DFT results

| Crystal | Symmetry | Theory | Mean atomic volume [Å³/atom] | observed |
|---|---|---|---|---|
| MgZrRh2 | Fm-3m | r²SCAN | 16.1 | - |
| LaBrCl2 | P21/m | r2SCAN+rVV10 | 27.7 | - |
| AgHgAuS2 | C2/c | r2SCAN+rVV10 | 22.7 | - |
| Sc2CS | P63/mmc | r²SCAN | 15.4 | - |
| KBCN | Ima2 | r2SCAN+rVV10 | 17.9 | - |
| Cs2LuF5 | I-4m2 | r²SCAN | 23.1 | - |
| UTaB4 | P6/mmm | r²SCAN | 10.1 | - |
| Hf2Nb3 | R-3m | GGA-PBE | 19.7 | - |
| CsLiHfF6 | P312 | r²SCAN | 18.5 | - |
| Na2Al2Sb2O7 | P-3m1 | r2SCAN+rVV10 | 15.5 | - |
| Ni6Ga7 | R-3 | r²SCAN | 12.5 | - |
| elpasolite Cs2KInF6 | Fm-3m | r²SCAN | 19.8 | - |
| KCrTe2 | R-3m | r²SCAN | 29.6 | - |
| LiGaBr4 (lithium tetrabromogallate) | Cmcm | rev-vdW-DF2 | 27.7 | - |
| K3As (potassium arsenide) | P63/mmc | vdW-DF3-opt2 | 36.4 | volume = 36.99 Å³/atom (diffraction) |
| NaHfF5 | Pnma | r²SCAN | 14.2 | - |
| La3Ni4Ga2 | C2/m | r²SCAN | 19.6 | volume = 19.89 Å³/atom (diffraction) |
| NaCl-type scandium bismuthide | - | r²SCAN | 27.1 | - |
| KCu3Sb5 | P6/mmm | r²SCAN | 25.7 | - |
| GdFe3B2 | P6/mmm | r²SCAN | 11.6 | - |
| (NO)(ClF2) | Cm | r2SCAN+rVV10 | 13.6 | - |
| ZrBeZn | P63mc | r²SCAN | 15.3 | - |
| Cs4Cu2PdS6 | P-1 | r²SCAN | 29.5 | - |
| TlPo2 | I4/mmm | r2SCAN+rVV10 | 39.9 | - |